compound, space group, measured, method, volume [Å³/atom]
rhombohedral intermetallic Y4MgZn2Ga, R-3m, -, r2SCAN, 23.8
monoclinic rubidium potassium neptunium chloride Rb2KNpCl6, P2_1/c, -, r²SCAN+U, 34.2
Nd(HF)(BF4)2F, P21/m, -, r2SCAN, 12.0
monoclinic magnesium aluminum silicide Mg16Al12Si, Cm, -, r2SCAN, 19.5
monoclinic V4Ta2C3As3, C2/c, -, r2SCAN, 12.7
orthorhombic plutonium osmium hydride PuOsH5, Cmcm, -, r2SCAN, 9.2
triclinic C10H18O4, P-1, "volume = 8.50 Å³/atom (90 K, diffraction)", r²SCAN+rVV10, 8.1
triclinic NaCs2IF6, P-1, -, r2SCAN, 20.4